First-principles data

Calculations on orthorhombic Ca3MgF8 (Immm, No. 71) with r²SCAN yield a lowest optical phonon frequency at Γ (imaginary shown as negative) of 40.44 cm^-1, an average high-frequency dielectric constant of 2.021 and an orientationally averaged refractive index in the long-wavelength limit of 1.422.
With r2SCAN+rVV10, we obtain for orthorhombic stannous sulfide (Cmc2_1, No. 36) (-3% biaxial strain in the (001) plane) a mean atomic volume of 24.2 Å3/atom. Experimentally, unstrained SnS (Pnma) has a volume of 24.31 Å³/atom (diffraction).
With MACE-MPA-0 (machine-learned potential), we obtain for YInSbAsO8 (I-4m2) a c44 of 44.11 GPa, an isotropic Poisson ratio (VRH) of 0.344, a longitudinal sound speed in the polycrystalline material of 6.040 km s⁻¹, a transverse acoustic velocity v_T in polycrystalline form of 2.949 km s⁻¹ and a Debye temperature from elastic constants of 410.7 K.
With SOGGA, we obtain for tetragonal Cd4HgSeTe4 (I-4m2, No. 119) (remark: without LO-TO splitting) a highest optical phonon frequency at Γ of 170 cm^-1.
Calculations on rhombohedral zinc(II) sulfide (R3m, No. 160) (on the lattice of ZnSe) with r2SCAN0 yield a calculated direct band gap of 3.700 eV. As measured, unstrained ZnS (β, F-43m) has a band gap of 3.6 eV (0 K).
Calculations on cubic platinum ditelluride (Fd-3m, No. 227) with r²SCAN yield a mean atomic volume of 29.6 Å3/atom. Experiment gives PtTe2 (P-3m1) a volume of 24.43 Å³/atom (diffraction).
With vdW-DF-C09, we obtain for tetragonal MnFe2ZnN (P4/mmm, No. 123) (+1% biaxial strain in the (110) plane) a net spin moment of 1.36 μB/atom.
Calculations on Ga3AlAs2Sb2 (P3m1) with r²SCAN yield a lowest optical phonon frequency at Γ (imaginary shown as negative) of 40.25 cm^-1, a lattice thermal conductivity (κ_xx + κ_yy + κ_zz)/3 at 300 K of 21.46 W/(m·K), a lattice thermal conductivity κ_⊥ (normal to c) at 300 K of 24.99 W/(m·K), a c-axis lattice thermal conductivity at 300 K of 14.40 W/(m·K) and a Tr(κ_L)/3 at 300 K with zero isotopic mass variance of 21.85 W/(m·K).
With HSE, we obtain for LaPtSn (P-6m2) a D(E) averaged from about 0.2 eV below to about 0.2 eV above E_F of 0.326 states/eV per atom and a ⟨v_F⟩ of 6.189 10⁵ m/s.
With PBE0-1/3, we obtain for MgBi2O6 (P42/mnm) a calculated direct band gap of 2.397 eV. In experiments on MgBi2O6 (P42/mnm), the band gap is 1.66 eV (trirutile, powder, UV-Vis diffuse reflectance).
Calculations on tetragonal Rh5Cd (P4/mmm, No. 123) (+1.2% uniaxial strain along [110]) with PET-OMAD-S (machine-learned potential) yield a mean atomic volume of 14.3 Å3/atom.
With PET-OMat-S (machine-learned potential), we obtain for monoclinic RhCu2 (C2/m, No. 12) a lowest optical phonon frequency at Γ (imaginary shown as negative) of 115.8 cm^-1.
Calculations on hcp iridium (P6_3/mmc, No. 194) with vdW-DF-cx (remark: doubtful) yield a ⟨v_F⟩ of 5.338 10⁵ m/s.
Calculations on tetragonal K3NaSe2 (P-4m2, No. 115) with GGA-PBEsol yield a mean atomic volume of 34.3 Å3/atom.
Calculations on Hf6PtAl2 (P-62m) (-3% biaxial strain in the (11-20) plane, other dimensions held) with GGA-PBEsol yield a D(E) averaged from about 0.2 eV below to about 0.2 eV above E_F of 0.833 states/eV per atom, an E_strain of 35.47 meV/atom and an average in-plane normal stress (+ tensile, − compressive) of -10.21 GPa.
With AM05, we obtain for orthorhombic KNa2ZnH5 (Immm, No. 71) an orientationally averaged effective hole mass (harmonic average) of 0.476 m_0.